Calculated properties

Calculations on monoclinic Si5Sn (P2/m, no. 10) with LDA yield a calculated band gap of 0.00 eV.
Calculations on L12 Ni3Sn (Pm-3m, no. 221) (uniaxially strained by +0.8% along [001]) with r²SCAN+SOC yield a volume of 12.6 Å³ per atom. Measurements on unstrained Ni3Sn (Pm-3m) find a volume of 13.03 Å³/atom (diffraction).
Calculations on orthorhombic AsBInP (Pmm2, no. 25) with r²SCAN yield a density of states within about 0.2 eV of the Fermi level of 0.021 states/eV per atom, a shear modulus (Hill average) of 53.24 GPa, a Young's modulus (Hill average) of 133.9 GPa, a Poisson's ratio (Hill average) of 0.258, a Vickers hardness (empirical estimate) of 8.039 GPa and a longitudinal speed of sound in a polycrystal of 5.683 km/s.
Calculations on monoclinic BaBrClH (Pm, no. 6) (+1% biaxial strain in (001), no Poisson relaxation) with r²SCAN yield a mean distance to the nearest neighbour of 2.528 Å, a shortest distance from Ba to its first shell of neighbours of 3.264 Å and a longest distance from Ba to its first shell of neighbours of 4.068 Å.
With r²SCAN, we obtain for SrRu2Ga3 (P6/mmm) a density of states within about 0.2 eV of the Fermi level of 0.644 states/eV per atom, a Drude plasma energy (mean over directions) of 3.964 eV, a Drude plasma energy (in the basal plane) of 2.740 eV, a Drude plasma energy (along c) of 5.667 eV, a resistivity times mean free path, ρλ (mean over directions) of 16.71 10⁻¹⁶ Ω m² and a resistivity times mean free path, ρλ (along c) of 9.513 10⁻¹⁶ Ω m².
With GGA-PBEsol, we obtain for triclinic ordered HgIn0.5Al0.5F2 (P1, no. 1) a formation energy of -2.02 eV per atom.
Calculations on cubic GaGeIr (F-43m, no. 216) with HISS yield a calculated band gap of 0.00 eV.
Calculations on ilmenite-type LiNbO3 (R-3) with r²SCAN yield a volume of 11.1 Å³ per atom. As measured, LiNbO3 (R-3) has a volume of 11.26 Å³/atom (diffraction).
With GGA-PBEsol, we obtain for cubic AlO4Ta (F-43m, no. 216) (remark: without LO-TO splitting) a highest zone-center phonon frequency of 1048 cm⁻¹.
Calculations on β-NaFeO2-type GeN2Zn (uniaxially strained by +1% along [100]) with PET-MAD-S 1.6 (machine-learned potential) yield an energy relative to the unstrained cell of 0.959 meV/atom and a uniaxial stress, positive in tension of 2.726 GPa.
Calculations on tetragonal F2Rb (I4/mmm, no. 139) (uniaxially strained by +3% along [100]) with HSE06 yield a lowest optical phonon at the zone centre (negative if imaginary) of -31.73 cm⁻¹.
With HSE06, we obtain for orthorhombic La2NiZn (Amm2, no. 38) (1.5 GPa) (remark: without LO-TO splitting) a highest zone-center phonon frequency of 183 cm⁻¹.